With r²SCAN, we obtain for La2NiLiSb4 (P-4m2) a volume of 25 Å³/atom. Calculations on PbHg3Se2Te2 (Cm) with GGA-PBEsol yield a volume of 33 Å³/atom. With DFT-LDA, we obtain for ScInO3 (R-3) a volume of 12 Å³/atom. Calculations on delta-TiN with GFN1-xTB (tight binding) yield a volume of 9 Å³/atom. Experimentally, TiN (Fm-3m) has a volume of 9.51 Å³/atom (diffraction). With MACE-MPA-0 (machine-learned potential), we obtain for SnGe4O5 (I4/mmm) (remark: doubtful: it relaxed to a cell whose proportions differ from the given one's by over 8%) a volume of 16 Å³/atom. Calculations on zinc-blende GaP (F-43m) with rSCAN yield a volume of 21 Å³/atom. As measured, it has a volume of 20.24 Å³/atom (diffraction). With PET-OMAD-S (machine-learned potential), we obtain for ZnMgSe2 (R3m) (at 6 GPa) a volume of 22 Å³/atom. With PBE+U, we obtain for VSnLiO4 (Imma) a volume of 12 Å³/atom. Calculations on Hf4Co7Ge6 (Im-3m) (-1.2% biaxial strain in the (110) plane) with PET-OMat-S (machine-learned potential) yield a volume of 14 Å³/atom. With GGA-PBEsol, we obtain for CrPtO2 (C2/m) (+3.6% uniaxial strain along [001]) a volume of 11 Å³/atom. Calculations on PbSnCaCl6 (P312) (-2.4% biaxial strain in the (0001) plane) with PET-OMat-S (machine-learned potential) yield a volume of 31 Å³/atom. Calculations on Ga2In3As5 (Cm) (-2% biaxial strain in the (100) plane) with MACE-MPA-0+D3(BJ) (machine-learned potential) yield a volume of 26 Å³/atom. With DFT-LDA, we obtain for cubic antiperovskite SnCa3O a volume of 21 Å³/atom. When SnCa3O (Pm-3m) is measured, the volume is 22.59 Å³/atom (diffraction). Calculations on Pb2SeTe (P4/mmm) with r²SCAN yield a volume of 32 Å³/atom. Calculations on NiCdO2 (R-3m) with MACE-MPA-0 (machine-learned potential) yield a volume of 11 Å³/atom. With MACE-MPA-0 (machine-learned potential), we obtain for Ba2ZrPbO6 (Fm-3m) (+2% biaxial strain in the (111) plane) a volume of 16 Å³/atom.